r²SCAN gives trigonal In₂Ga₂As₃Sb (P3m1, no. 156) a lowest zone-center optical phonon frequency (negative if imaginary) of 30.73 1/cm.

PBEsol predicts that tetragonal Ta-Ga compound Ta₂Ga (I4/mmm, no. 139) has a DOS near E_F (about ±0.2 eV) of 0.783 states/eV per atom, a mean Fermi speed of 3.231 10⁵ m/s, an isotropically averaged Drude plasma energy of 3.898 eV, a basal-plane Drude plasma energy ħω_p of 3.583 eV, a Drude ħω_p (c-axis component) of 4.461 eV and a direction-averaged ρλ of 12.19 10⁻¹⁶ Ω m².

PBEsol predicts that tetragonal K₅NaO₂Po (P4/mmm, no. 123) has a conduction-band effective mass of 0.32 m₀.

r2SCAN+rVV10 predicts that trigonal Cd₅PbSe₄Te₂ (P3m1, no. 156) has an average volume per atom of 32 Å3/atom.

PBEsol predicts that InAl3AsBi3 (R3m) has a lowest zone-center optical phonon frequency (negative if imaginary) of 21.59 1/cm.

HSE06 predicts that NbRh2Sn (I4/mmm) has a computed band gap E_g of 0.0 eV.

Measurements on ScF3 (Pm-3m) find a highest zone-centre phonon of 520 cm⁻¹ (powder, infrared absorption band). PBEsol predicts that cubic scandium fluoride (remark: without LO-TO splitting) has a top zone-centre optical mode of 451 1/cm.

PBEsol predicts that Hf6NiAl2 (P-62m) has an enthalpy of formation of -0.3 eV atom⁻¹.

HSE06 gives hexagonal Ti₄ZnInN₂ (titanium zinc indium nitride) (P6̄m2, no. 187) (-3% [11̄00] uniaxial strain) (remark: without LO-TO splitting) a top zone-centre optical mode of 641 1/cm.

AM05 gives In3AlN2Sb2 (Pmm2) (remark: doubtful: it includes the strain energy of another functional's geometry) an enthalpy of formation of 0.1 eV atom⁻¹.

r2SCANh+SOC predicts that CaMg3Bi2N6 (P1) has an average volume per atom of 15 Å3/atom.

r²SCAN predicts that orthorhombic WTiSiN (Pmm2, no. 25) has an enthalpy of formation of -0.5 eV atom⁻¹.

PET-OMAD-S (machine-learned potential) predicts that orthorhombic HfSi₂GeO₈ (Cmmm, no. 65) has a bulk modulus of 253 GPa.

HSE06 predicts that monoclinic NbSb₄ (niobium antimonide) (C2/c, no. 15) has a DOS near E_F (about ±0.2 eV) of 0.378 states/eV per atom.

PET-OMat-S (machine-learned potential) predicts that Cd2ZnS3 (P63mc) has a lowest zone-center optical phonon frequency (negative if imaginary) of 28.95 1/cm.

vdW-DF-C09 predicts that orthorhombic W₂S₃Te (Imm2, no. 44) has a computed band gap E_g of 0.3 eV.